optB86b-vdW run on PdTe₂ in P3̄m1 finished: atomic volume = 24.6 Å³/atom [experiment: volume 23.90 Å³/atom (113 K, diffraction)]
r2SCAN+D4 run on Tb₃NS₃ (1 0 0) in Pnma (remark: 4f levels left out) finished: VBM depth below vacuum = 5.30 eV
r²SCAN run on Zr₃TaC₄ in Pm3̄m finished: enthalpy of formation = -0.93 eV/atom
r2SCAN+rVV10 run on Ca₂Pd₂In in C2/c finished: atomic volume = 22.6 Å³/atom
r²SCAN run on Cd₂AuAlSe₄ in I4̄2m finished: r2SCAN electronic dielectric constant = 7.49
r²SCAN run on Co₂Mn₃O₈ in Pmn2₁ finished: calculated energy band gap = 0.86 eV
r²SCAN run on La₈Rh₅Cu in I4̄ finished: enthalpy of formation = -0.64 eV/atom
r2SCAN+rVV10 run on K2BaSnTe4 in I-42m finished: calculated energy band gap = 1.10 eV
HSE run on PbSnTe2 in R-3m finished: calculated smallest direct gap = 0.66 eV, calculated band gap including spin-orbit coupling = 0.06 eV
r2SCAN+U run on Nd₃FeO₆ (2 2 1) in Cmc2₁ (remark: may be polar) finished: specific surface energy = 1.08 J m-2
r2SCAN+rVV10 run on Mg₂HgTe₃ in Cc, neutral V_Hg defect finished: total magnetic moment change ΔM upon vacancy formation = 0.00 Bohr magnetons
DD-r2SCANH with spin-orbit coupling run on Ba2AgScO4 in P4/mmm finished: DD-r²SCANH Eg(min. direct) − Eg(fundamental) = 0.19 eV
an optimally tuned hybrid (PBE-based, with a spin-orbit correction) run on ordered W₀.₅Mo₀.₅O₃ in Amm2 finished: calculated smallest vertical gap minus fundamental gap at the optimally tuned hybrid level = 0.13 eV
r²SCAN run on PaPt3 in P63/mmc finished: enthalpy of formation = -1.09 eV/atom
evGW0 from r2SCAN run on chalcopyrite ZnSiP2 in I-42d finished: lowest direct quasiparticle bandgap at the evGW₀ level = 2.23 eV [experiment: smallest direct gap 2.98 eV (chalcopyrite, A transition, pseudodirect material)]
r²SCAN run on ordered In₀.₅Ga₁.₅O₃ in Cm finished: mass density = 6.12 g/cm3, energy relative to competing phases = 23 meV atom⁻¹, cohesive energy (E_coh) = 4.80 eV/atom